GdTaRu2 in #225
functional: r2SCAN
V/N: 17.5 Å3/atom

Ti3Sn2O10 in Pbcn
functional: r2SCAN
V/N: 11.3 Å3/atom

TlY4InTe8 in #166
functional: vdW-DF3-opt2
V/N: 33.4 Å3/atom

CsCl3 in #194
functional: HSE06+D3
V/N: 29.6 Å3/atom

Ba2MgC6O6N6 in #148
functional: HSE06
V/N: 11.5 Å3/atom
experiment: volume 11.37 Å³/atom (153 K, diffraction)

Tm3S4 in I4/mmm
functional: r2SCAN+rVV10
V/N: 22.0 Å3/atom

β-Li3TaO4 in C2/c
functional: r2SCAN
V/N: 9.3 Å3/atom
experiment: volume 9.43 Å³/atom (293 K, diffraction)

Ta3Mo3N4 in Amm2
functional: PBEsol
V/N: 11.4 Å3/atom